Calculated properties

DFT (r2SCAN) run on ZnS2O7 (C2) finished: mean atomic volume = 12.0 Å³ per atom
r2SCAN+rVV10 run on CsZr2Se6 (Immm) finished: mean atomic volume = 26.5 Å³ per atom
r2SCAN+rVV10 run on α-HgS finished: mean atomic volume = 23.8 Å³ per atom [measured: volume = 23.55 Å³/atom (diffraction)]
r2SCAN+rVV10 run on Ca2HgWO6 (P2_1/c) finished: mean atomic volume = 12.9 Å³ per atom
r2SCAN+rVV10 run on NaOH (R3m) finished: mean atomic volume = 9.7 Å³ per atom [measured: NaOH (P21/m): volume = 10.98 Å³/atom (diffraction)]
DFT (r2SCAN) run on PtSnO4 (I4_1md) finished: mean atomic volume = 11.5 Å³ per atom
DFT (r2SCAN) run on Sr2AlPaO6 (I4/m) finished: mean atomic volume = 13.3 Å³ per atom
DFT (r2SCAN) run on Sr3BiMn3N3 (Fmmm) finished: mean atomic volume = 19.2 Å³ per atom